Calculated properties

| compound | symmetry | system | functional | result | experiment |
|---|---|---|---|---|---|
| trigonal Mg2Cd4S3Se3 | P3m1 | - | r2SCAN | lowest optical phonon at the zone centre (negative if imaginary) 24.42 cm⁻¹; mean electronic relative permittivity 5.173; long-wavelength refractive index (mean over directions) 2.275 | - |
| Li2O | Fm-3m | +3% uniaxial strain along [001] | BLYP | lowest optical phonon at the zone centre (negative if imaginary) 391.8 cm⁻¹; mean electronic relative permittivity 2.775; long-wavelength refractive index (mean over directions) 1.666; birefringence (extraordinary less ordinary index) -0.001 | unstrained Li2O (Fm-3m): electronic permittivity 2.68 (infrared reflectivity); unstrained Li2O (cubic, Fm-3m): refractive index 1.644 (at 589 nm, 298 K) |
| tetragonal Y3Cu2Ag | P4/mmm | constrained to the Y3Au2Ag lattice | HSE06 | calculated band gap 0.00 eV | - |
| rhombohedral Ga2Al5As5Sb2 | R3m | - | PBEsol | volume 24.4 Å³ per atom | - |